First-principles data

r2SCAN gives tetragonal HgBeC4N4S4 (No. 82) (remark: without LO-TO splitting) a highest optical phonon frequency at Γ of 2239 cm⁻¹.
B3LYP gives Pb3MgSnTe5 (R3m) (remark: doubtful: this method may have relaxed the cell to another structure than the given one) a calculated lowest direct bandgap of 2.176 eV.
r2SCAN predicts that orthorhombic Mo2CoPt5 (No. 38) has a mean Pt–neighbor distance (12 nearest neighbors) of 2.761 Å.
PET-OMAD-S (machine-learned potential) predicts that BaLuIn2 (P4/mmm) has a ΔHf of -0.43 eV/atom.
HSE06 gives CaZrP2 (R-3m) (remark: doubtful: it includes the strain energy of another functional's geometry) a ΔHf of -1.40 eV/atom.
BEEF-vdW gives triclinic ordered LiIn0.5Al0.5Se0.5S1.5 (No. 1) (+0.8% biaxial strain in the (001) plane) a calculated lowest direct bandgap of 2.626 eV.
LDA predicts that orthorhombic tin selenide (No. 42) (at 1 GPa) has a density of states N(E) averaged over approximately EF ± 0.2 eV of 0.104 states/eV per atom and a mean carrier speed at the Fermi energy of 5.577 10⁵ m/s.
rVV10 gives monoclinic Hf3TaS6TeSe (No. 8) a ΔHf of -1.35 eV/atom.
r2SCAN gives MgCd2Hg2Se5 (I-4m2) (-2.4% uniaxial strain along [110]) a lowest zone-center optical phonon frequency (negative if imaginary) of 14.54 cm⁻¹.
PBEsol predicts that Sr2La2O2Te3 (C2/m) has a B0 of 40 GPa.
PET-OMat-S (machine-learned potential) gives monoclinic ordered Ti5Al0.5Ga0.5 (No. 12) a B0 of 105 GPa.
DD-RSH-CAM predicts that hexagonal ordered KSe0.5S0.5 (No. 186) has a calculated energy gap of 3.62 eV.
PBEsol predicts that trigonal silver aluminum sulfide (No. 156) (remark: without LO-TO splitting) has a highest optical phonon frequency at Γ of 445 cm⁻¹.
PET-OMAD-S (machine-learned potential) predicts that tetragonal ordered Mg0.5Hg0.5SnP2 (No. 82) has a ΔHf of -0.14 eV/atom.
r2SCAN gives cubic SrAl2Y (No. 225) (remark: doubtful: two programs disagree under PBEsol) a dimensionless electron–phonon coupling λel-ph of 0.428.
r2SCAN+D3(BJ) gives LiVF6 (C2/m) (+2.4% uniaxial strain along [001]) a mean atomic volume of 12.5 Å³ per atom.
PET-MAD-S 1.6 (machine-learned potential) gives NbWC (P3m1) a lowest zone-center optical phonon frequency (negative if imaginary) of 127.3 cm⁻¹.
HSE06 predicts that delafossite PdCoO2 (No. 166) (+2.4% biaxial strain in the (0001) plane) has a density of states N(E) averaged over approximately EF ± 0.2 eV of 0.079 states/eV per atom, an elastic strain energy of 15.06 meV atom⁻¹ and a mean biaxial stress (tension positive) of 9.472 GPa.
When HgS (F-43m) is measured, the volume is 25.05 Å³/atom (diffraction). r2SCAN-L predicts that NaCl-type mercury sulfide has a mean atomic volume of 21.6 Å³ per atom.
r2SCAN+SOC predicts that γ-Nb4N3 (I4/mmm) has a density of states N(E) averaged over approximately EF ± 0.2 eV of 0.366 states/eV per atom.
PBEsol gives tetragonal Zr5Li (No. 123) a C33 of 58.20 GPa, a C44 of 46.65 GPa, a Poisson's ratio (Voigt–Reuss–Hill average) of 0.279, a vL (polycrystal) of 4.086 km s⁻¹, a S-wave velocity of the polycrystalline material of 2.262 km s⁻¹ and a Debye temperature ΘD from the average sound velocity of 270.0 K.
r2SCAN+SOC predicts that orthorhombic ordered Pd2Si0.5Ge0.5 (No. 74) has a ΔHf of -0.54 eV/atom.
r2SCAN predicts that monoclinic Sr2HgO2Cl2 (No. 12) (-1% biaxial strain in the (001) plane) has a static k value of 14.1.
PBEsol gives rhombohedral ordered ZnS0.6Se0.2Te0.2 (No. 160) a calculated lowest direct bandgap of 0.216 eV.